{"compound": "FeCo₂Ga", "space_group": "Fm3̄m", "system": "uniaxial [111] strain of -1.5%", "method": "hybrid DFT (HSE06)", "remark": "without LO-TO splitting", "highest optical phonon frequency at Γ [cm-1]": 261}
{"compound": "CaBi₂O₆", "space_group": "P3̄1m", "system": "biaxially strained by -0.5% in the (0001) plane", "method": "BLYP+D3(BJ)", "remark": "doubtful: it relaxed to a cell whose proportions differ from the given one's by over 8%; without LO-TO splitting", "highest optical phonon frequency at Γ [cm-1]": 535}
{"compound": "ordered ZnSe₀.₈Te₀.₂", "space_group": "I4̄m2", "system": "biaxially strained by +2% in the (100) plane, cell otherwise fixed", "method": "PET-OMAD-S+D3(BJ) (machine-learned potential)", "remark": "without LO-TO splitting", "highest optical phonon frequency at Γ [cm-1]": 230}
{"compound": "Ta3Te", "space_group": "Pm-3n", "method": "DFT (LDA)", "remark": "without LO-TO splitting", "highest optical phonon frequency at Γ [cm-1]": 231}
{"compound": "ScGaAl₂N₄", "space_group": "P4̄2m", "method": "WC", "remark": "without LO-TO splitting", "highest optical phonon frequency at Γ [cm-1]": 695}
{"compound": "RbKAlF₅", "space_group": "Pmmm", "method": "SevenNet-0 (machine-learned potential)", "remark": "without LO-TO splitting", "highest optical phonon frequency at Γ [cm-1]": 598}
{"compound": "CdCuTeF", "space_group": "P4/nmm", "method": "DFT-PBEsol", "remark": "without LO-TO splitting", "highest optical phonon frequency at Γ [cm-1]": 284}
{"compound": "BiHBr₂", "space_group": "P6₃/mmc", "method": "r2SCAN+D3(BJ)", "remark": "without LO-TO splitting", "highest optical phonon frequency at Γ [cm-1]": 787}
{"compound": "Mg3Pt2Au", "space_group": "P4/mmm", "system": "-1.5% biaxial strain in the (110) plane", "method": "DFT-PBEsol", "remark": "without LO-TO splitting", "highest optical phonon frequency at Γ [cm-1]": 328}
{"compound": "BaLaCuO4", "space_group": "I4mm", "system": "+3% biaxial strain in the (001) plane", "method": "DFT (r2SCAN)", "remark": "without LO-TO splitting", "highest optical phonon frequency at Γ [cm-1]": 503}
{"compound": "CaAg2Sn", "space_group": "P4/mmm", "method": "hybrid DFT (HSE06)", "remark": "without LO-TO splitting", "highest optical phonon frequency at Γ [cm-1]": 200}
{"compound": "Ba₂WO₅", "space_group": "Pnma", "system": "uniaxial [100] strain of +1.2%", "method": "DFT (r2SCAN)", "remark": "without LO-TO splitting", "highest optical phonon frequency at Γ [cm-1]": 840}
{"compound": "AcAgOS", "space_group": "P4/nmm", "method": "hybrid DFT (HSE06)", "remark": "without LO-TO splitting", "highest optical phonon frequency at Γ [cm-1]": 453}
{"compound": "AuIn₂", "space_group": "Fm3̄m", "method": "AM05", "remark": "without LO-TO splitting", "highest optical phonon frequency at Γ [cm-1]": 132}
{"compound": "Sr₃TaVO₈", "space_group": "R3m", "system": "with the lattice vectors of Sr₃VAsO₈", "method": "DFT (r2SCAN)", "remark": "without LO-TO splitting", "highest optical phonon frequency at Γ [cm-1]": 963}
{"compound": "Al₅N₂As₃", "space_group": "Cm", "method": "PET-OMAD-S (machine-learned potential)", "remark": "without LO-TO splitting", "highest optical phonon frequency at Γ [cm-1]": 649}
{"compound": "CsKRb₂Li₄Te₄", "space_group": "I4mm", "system": "biaxially strained by -1.5% in the (001) plane", "method": "DFT-PBEsol", "remark": "without LO-TO splitting", "highest optical phonon frequency at Γ [cm-1]": 327}
{"compound": "ordered Hf₀.₅Zr₀.₅S₂", "space_group": "P2/m", "system": "uniaxial [010] strain of -1%", "method": "SevenNet-0+D3(BJ) (machine-learned potential)", "remark": "without LO-TO splitting", "highest optical phonon frequency at Γ [cm-1]": 339}
{"compound": "Sr₃MgO", "space_group": "Pm3̄m", "method": "PET-OMAD-S (machine-learned potential)", "remark": "without LO-TO splitting", "highest optical phonon frequency at Γ [cm-1]": 202}
{"compound": "rock-salt magnesium selenide", "space_group": "Fm3̄m", "system": "uniaxial [111] strain of -0.75%", "method": "DFT (r2SCAN)", "remark": "without LO-TO splitting", "highest optical phonon frequency at Γ [cm-1]": 186}
{"compound": "InB₅P₆", "space_group": "R3", "method": "GFN1-xTB (tight binding)", "remark": "without LO-TO splitting", "highest optical phonon frequency at Γ [cm-1]": 722}
{"compound": "Ge3O4", "space_group": "P21/c", "method": "r2SCAN+rVV10", "remark": "without LO-TO splitting", "highest optical phonon frequency at Γ [cm-1]": 797}
{"compound": "ZnTe", "space_group": "P42/mnm", "method": "DFT-PBEsol", "remark": "without LO-TO splitting", "highest optical phonon frequency at Γ [cm-1]": 198, "experiment": "ZnTe (zinc blende, F-43m): highest zone-centre phonon = 177 cm⁻¹ (single crystal, 300 K, off-resonance Raman)"}
{"compound": "ordered Ge₀.₅Sn₂.₅C", "space_group": "P3m1", "method": "DFT (r2SCAN)", "remark": "without LO-TO splitting", "highest optical phonon frequency at Γ [cm-1]": 637}